{"formula": "Zr2TiMoN4", "sg": "I-4m2", "xc": "DFT-LDA", "remark": "doubtful: it includes the strain energy of another functional's geometry", "formation energy from the elements [eV atom⁻¹]": -1.78}
{"formula": "HfZrS4", "case": "2D sheet, +1.5% equibiaxial in-plane strain", "xc": "GGA-PBEsol", "average nearest-neighbour interatomic distance [angstrom]": 2.548, "thickness t measured between outermost atomic centres [angstrom]": 2.841, "min. Zr–1NN distance [angstrom]": 2.559, "longest Zr–neighbour distance in the first coordination sphere [angstrom]": 2.563}
{"formula": "In3GaTe4", "case": "2D sheet, +1.5% equibiaxial in-plane strain", "xc": "HSE", "ionization potential (IP) [eV]": 5.72}
{"formula": "SiS2 (silicon disulfide)", "sg": "P4_2/nmc", "case": "in the unit cell of GeS2", "xc": "B3LYP", "computed bandgap [eV]": 2.96}
{"formula": "MoS2", "case": "sheet, -1.6% biaxial strain in its plane", "xc": "HSE06@PBE", "computed lowest direct bandgap [eV]": 2.573}
{"formula": "BaTiO3 (BTO)", "sg": "Amm2", "case": "(100) in-plane biaxial strain of +1%", "xc": "GGA-PBEsol", "longest O–neighbour distance in the first coordination sphere [angstrom]": 1.978, "lattice strain Δd/d_0 of the (100) planes [%]": -0.660}
{"formula": "Sc3C2Cl", "sg": "P-3m1", "xc": "GGA-PBEsol", "cell parameter a [angstrom]": 3.360, "length of lattice vector c [angstrom]": 8.906, "mass per unit volume [g cm⁻³]": 3.705, "average nearest-neighbour interatomic distance [angstrom]": 2.328}
{"formula": "Al2PAs", "sg": "P3m1", "case": "(11-20) in-plane biaxial strain of -4.5%", "xc": "r²SCAN", "average volume per atom [Å3/atom]": 20.5}
{"formula": "SrPbTi2O6", "sg": "I-42m", "xc": "GGA-PBE", "lowest q = 0 optical phonon frequency ν_opt (minus sign if imaginary) [cm⁻¹]": -161.2}
{"formula": "ReSeTe", "sg": "P6_3mc", "xc": "r²SCAN", "N(E) within ~0.2 eV of E_F [states/eV per atom]": 0.783}
{"formula": "Hf3TiSe4Te4", "case": "2D sheet, in the unit cell of Hf3ZrSe4Te4", "xc": "DFT-LDA", "computed bandgap [eV]": 0.00}
{"formula": "Ga5BN4P2", "sg": "P3m1", "xc": "GGA-PBEsol", "average volume per atom [Å3/atom]": 12.7}
{"formula": "HfSi2O6", "sg": "C222", "case": "under uniaxial strain of +1% in the [010] direction", "xc": "GGA-PBE", "m_e* [m₀]": 0.59}
{"formula": "ZrPt3Se8", "sg": "P2/m", "xc": "GGA-PBE", "N(E) within ~0.4 eV of E_F [states/eV per atom]": 0.259}
{"formula": "TiTa", "sg": "Cmmm", "xc": "SevenNet-0 (machine-learned potential)", "average volume per atom [Å3/atom]": 17.7}
{"formula": "AlCu", "sg": "P-6m2", "xc": "DFT-LDA", "average volume per atom [Å3/atom]": 12.9, "measured": "AlCu (C2/m): volume 14.03 Å³/atom (diffraction)"}
{"formula": "β-germanium telluride", "xc": "HSE", "remark": "doubtful: the step to a band edge, which was taken from another method's bands, may not hold here", "computed lowest direct bandgap [eV]": 0.313}
{"formula": "HfZrMo4N6", "sg": "P312", "xc": "r2SCAN+SOC", "N(E) within ~0.4 eV of E_F [states/eV per atom]": 0.299}
{"formula": "In2AlGaO6", "sg": "R3", "case": "(0001) in-plane biaxial strain of -1.2%", "xc": "GGA-PBE", "average volume per atom [Å3/atom]": 11.1}
{"formula": "PtNi3SiGe3", "sg": "Pm", "case": "-2.4% uniaxial strain along [001]", "xc": "SevenNet-0 (machine-learned potential)", "average volume per atom [Å3/atom]": 14.0}
{"formula": "anti-CdCl2-type Cs2O", "sg": "R-3m", "case": "+2% biaxial strain in the (0001) plane", "xc": "GGA-PBEsol", "remark": "doubtful", "length of lattice vector c [angstrom]": 20.31, "lattice strain Δd/d_0 of the (0001) planes [%]": -1.632, "measured": "unstrained Cs2O (anti-CdCl2 type, R-3m): a = 4.256, c = 18.99 Å (single crystal, single-crystal X-ray diffraction)"}
{"formula": "MoN (molybdenum mononitride)", "sg": "P-62m", "xc": "SCAN", "N(E) within ~0.2 eV of E_F [states/eV per atom]": 0.807}
{"formula": "Mn2STe", "sg": "Cm", "xc": "GGA-PBEsol", "net magnetic moment μ [μB/atom]": 0.00}
{"formula": "GaAlNP", "sg": "Pmc2_1", "case": "(001) in-plane biaxial strain of +0.75%", "xc": "HSE06@PBE", "computed lowest direct bandgap [eV]": 1.094}
{"formula": "InAlO3", "sg": "P6_3/mmc", "case": "in the unit cell of InGaO3", "xc": "MACE-MPA-0 (machine-learned potential)", "remark": "without LO-TO splitting", "highest optical phonon frequency at Γ [cm⁻¹]": 661}
{"formula": "SnSi4C5", "sg": "P3m1", "xc": "GGA-PBE", "direction-averaged hole mass m_h (harmonic mean) [m₀]": 0.607, "G_H [GPa]": 149.2, "polycrystalline Young's modulus (Hill) [GPa]": 353.9, "second-order elastic constant C11 [GPa]": 409.1, "second-order elastic constant C12 [GPa]": 90.18}
{"formula": "Ga7PAs6", "sg": "R3m", "case": "(0001) in-plane biaxial strain of -3.6%", "xc": "PBE+D3(BJ)", "computed bandgap [eV]": 0.60}
{"formula": "FePtPdNi", "sg": "R3m", "case": "(10-10) in-plane biaxial strain of -2%", "xc": "vdW-DF-cx", "computed bandgap [eV]": 0.00}
{"formula": "hexagonal zinc selenide", "case": "(0001) in-plane biaxial strain of +2%, no out-of-plane cell relaxation", "xc": "GGA-PBEsol", "energy difference ΔE with respect to the unstrained lattice [meV/atom]": 7.307, "avg. in-plane stress (+ = tension) [GPa]": 2.845}
{"formula": "SiP2O7 (silicon pyrophosphate)", "sg": "P6_3/m", "case": "(0001) in-plane biaxial strain of +3%", "xc": "GGA-PBEsol", "remark": "doubtful", "lowest q = 0 optical phonon frequency ν_opt (minus sign if imaginary) [cm⁻¹]": 68.78}
{"formula": "WMo3N4", "sg": "P-6m2", "xc": "DFT-LDA", "average volume per atom [Å3/atom]": 9.8}
{"formula": "Pb4SSe3", "sg": "Pmm2", "xc": "rev-vdW-DF2", "average volume per atom [Å3/atom]": 28.4}